First-principles data

## monoclinic C14H14I6Sn [Cc]
GGA-PBEsol results
effective mass of electrons: 0.37 m_e

## orthorhombic ScHfNO2 [I212121]
HSE results
effective mass of electrons: 0.59 m_e

## monoclinic Ga2AlAs3 [Cm]
GGA-PBEsol results
effective mass of electrons: 0.05 m_e

## thiourea (CH4N2S) [Pnma]
vdW-DF results
effective mass of electrons: 1.49 m_e

## orthorhombic CdPb3SSe3 [Imm2], Imm2-type order, 50% pairs of dissimilar atoms
DFT-LDA results
remark: doubtful: the gap is so narrow that the bands may be inverted
effective mass of electrons: 0.25 m_e

## monoclinic HfSn3O8 [C2/m]
AM05 results
effective mass of electrons: 0.27 m_e

## tetragonal Zr4N2O5 [I4cm]
r²SCAN results
effective mass of electrons: 0.83 m_e

## trigonal InAlWO6 [P-31c], under biaxial strain of +1.2% in the (11-20) plane
r²SCAN results
effective mass of electrons: 0.99 m_e

## C8H4N2S2 [P21/c]
r²SCAN+D3(BJ) results
remark: doubtful
effective mass of electrons: 6.23 m_e

## chalcopyrite copper aluminum ditelluride, -1.6% [100] uniaxial strain
GGA-PBEsol results
effective mass of electrons: 0.10 m_e

## InGaP2 [P3m1]
AM05 results
effective mass of electrons: 0.09 m_e
measured: InGaP2 (alloy, F-43m): electron mass 0.092 m_e (film, optically detected cyclotron resonance)

## monoclinic CsAlSe2 [C2/c], with the lattice vectors of CsGaSe2
GGA-PBEsol results
remark: doubtful: two programs disagree under PBEsol
effective mass of electrons: 0.26 m_e